* Ta3Ge2Si4 (#21): DFT (PBEsol) density of electronic states g(E) within roughly 0.2 eV on either side of the Fermi level 0.369 states/eV per atom, Hill-averaged shear modulus GH 140.1 GPa, Young's modulus (Voigt–Reuss–Hill average) 336.0 GPa, νH 0.199, longitudinal acoustic velocity (polycrystalline average) 6.113 km s⁻¹, transverse elastic wave velocity in the polycrystal 3.747 km s⁻¹
* delafossite PdCoO2, +0.75% axial strain in the [1-100] direction: r2SCAN meta-GGA (remark: without LO-TO splitting) highest Γ-point phonon frequency 713 cm-1; vs expt.: unstrained PdCoO2 (delafossite, R-3m): highest zone-centre phonon = 730 cm⁻¹ (single crystal)
* HfZrTiSe6 (hafnium zirconium titanium selenide) (#149): rVV10 formation enthalpy -1.21 eV per atom
* GeMoO4 (#109): MACE-MPA-0 (machine-learned potential) c44 75.52 GPa, max. Γ phonon freq. (computed cell) 672.0 cm-1, νH 0.318, longitudinal acoustic velocity (polycrystalline average) 7.308 km s⁻¹, transverse elastic wave velocity in the polycrystal 3.778 km s⁻¹, θD^el 564.8 K